DFT results

At the DFT-PBE level, TiMo [Cmmm] (remark: doubtful: it includes the strain energy of another functional's geometry) shows a formation enthalpy of -0.07 eV per atom.
At the DFT-PBE level, NbTiSn2Ba4O12 [No. 139] shows a mass density of 6.452 g cm⁻³, a mean nearest-neighbor separation of 2.210 angstrom, a lattice constant a of 5.885 angstrom, a c-axis length of 16.64 angstrom, a mean Ti–neighbor distance (6 nearest neighbors) of 2.050 angstrom and a mean Nb–neighbor distance (6 nearest neighbors) of 2.036 angstrom.
According to HSE06@PBE, Ga6P3Sb2As [C2] has a calculated electronic band gap of 1.05 eV.
According to DFT-PBE, germanium at the silicon position (10-fold site) in NiCoSi4 [No. 166] (1-in-16 replacement) has a ΔE_sub of 0.72 eV.
At the DFT-PBEsol level, a thin (101)-oriented layer of CuTh2 (thickness ≈ 9 Å, Zn substituted for the outermost Cu) shows a work function Φ of 3.42 eV.
According to DFT (LDA), tungsten at the niobium position in Nb2TaN3 [No. 187] (1-in-8 replacement) (remark: doubtful: the average over energy may be far from the value at the Fermi level itself, and can even change the other way) has a N(E) within ~0.4 eV of EF of 0.099 states/eV per atom.
According to HSE06@PBE, a (100)-oriented surface of R-Nb2O5 (12.9 Å thick) has an E_vac − E_CBM of 3.57 eV. Experimentally, Nb2O5 (phase not stated) has an electron affinity of 4.25 eV.
According to DFT (r2SCAN), cobalt at the copper position in CuAl2 [No. 164] (1-in-9 replacement) has a ΔE_sub of -0.16 eV.
According to PET-OMAD-S (machine-learned potential), Al3GaInAs5 [No. 44] has a bulk elastic modulus of 64 GPa.
At the PET-OMat-S+D3(BJ) (machine-learned potential) level, I substituting for Se (site 1 of 4) in WMoS2Se2 [P3m1] (1 in 12) shows a ΔE_sub of 1.07 eV.
According to hybrid DFT (HSE06), a (11-20)-oriented surface of CuLiClBr [No. 156] (3.9 Å thick) has a calculated electronic band gap of 4.13 eV.
At the r2SCAN+rVV10 level, a 2D sheet of Mo3WO12 [No. 38] (layer number N = 1) shows a formation enthalpy of -2.09 eV per atom.
According to DFT (r2SCAN), a neutral cesium vacancy in AgCsF3 [No. 140] (30-atom supercell) has a mean outward NN displacement Δr around the defect of 0.029 angstrom and a maximum change in position of a host atom of 0.099 angstrom.
At the PBE+D3(BJ) level, a 2D sheet of poitevinite (H2CuSO5) (layer number N = 1) shows a separation of the outermost nuclei along the surface normal of 5.549 angstrom, a lattice constant a of 4.692 angstrom and a unit-cell parameter b of 7.179 angstrom.
According to HSE06@PBE, a (010)-oriented surface of beta-Ga2Se3 [No. 9] (17.5 Å thick) has an E_vac − E_CBM of 3.76 eV.
According to DFT-PBEsol, cubic ScN has a formation enthalpy of -2.07 eV per atom. Experiment gives ScN (Fm-3m) a formation enthalpy of -75 kcal/mol (298 K).
According to hybrid DFT (HSE06), a (11-20)-oriented surface of Al3P2As [No. 156] (5.9 Å thick) has an E_vac − E_CBM of 4.98 eV.
At the MACE-MPA-0 (machine-learned potential) level, a (11-20)-oriented surface of wurtzite ZnS (5.8 Å thick) shows a surface energy of 0.42 J/m^2.
At the PBE+SOC level, the (110) surface of TaB [Fm-3m] (11.4 Å film) shows a work function Φ of 4.25 eV. In the lab, TaB (Cmcm) shows a work function of 2.89 eV.
According to DFT-PBE, a (001)-oriented surface of CaC2 [No. 63] (11.9 Å thick) has a mean nearest-neighbor separation of 1.761 angstrom, a separation of the film's two opposite outermost atomic planes of 10.41 angstrom and a shortest nearest-neighbor distance of 1.306 angstrom.
At the DFT-PBE level, a (100)-oriented surface of PdSeS [No. 29] (11.5 Å thick) (remark: doubtful: it includes the strain energy of another functional's geometry) shows a surface energy of 0.47 J/m^2.
At the DFT (LDA) level, Al4YLa [No. 119] (remark: doubtful: it includes the strain energy of another functional's geometry) shows an alloy formation enthalpy from the Fd-3m parent compounds YAl2 and LaAl2 of 26.34 meV atom⁻¹.
At the vdW-DF-C09 level, a neutral antimony-on-germanium antisite in GeBiSbS4 [No. 160] (28-atom cell, μi = μi(pure element)) (remark: doubtful: it includes the strain energy of another functional's geometry) shows a formation energy E_f of 0.29 eV.
At the DFT (LDA) level, a (10-10)-oriented surface of Al2S3 [No. 167] (7.0 Å thick) shows a surface energy of 0.80 J/m^2.
According to DFT-PBEsol, Al4As3P [P-43m] has a CBM effective mass of 0.30 mₑ.
According to DFT-PBEsol, a (10-10)-oriented surface of hexagonal LaCl3 (13.2 Å thick) (remark: doubtful: it includes the strain energy of another functional's geometry) has a surface energy of 0.17 J/m^2.
According to DFT-PBE, MoWO6 [No. 35] (remark: doubtful) has a directionally averaged hole effective mass (harmonic mean) of 1.648 mₑ.
According to PET-OMAD-S (machine-learned potential), a 2D sheet of InSbSeTe2 [No. 160] (layer number N = 1) (remark: doubtful: it includes the strain energy of another functional's geometry) has a formation enthalpy of -0.22 eV per atom.
According to HSE06@PBE, a 2D sheet of 2H-PbI2 (layer number N = 1) has an E_vac − E_CBM of 3.53 eV.
At the PBE0@PBE level, a thin (110)-oriented layer of BP (ca. 11 Å thick) shows an E_vac − E_CBM of 4.64 eV.
At the DFT-PBE level, GaNb2C MAX phase shows a lattice constant a of 3.142 angstrom and a c-axis length of 13.61 angstrom. Measurements on it find a = 3.13, c = 13.56 Å (powder).
According to DFT-PBE, a neutral carbon vacancy (4-fold site) in SnSi2C3 [No. 44] (30-atom cell, μi = μi(pure element)) has a formation energy E_f of 1.79 eV.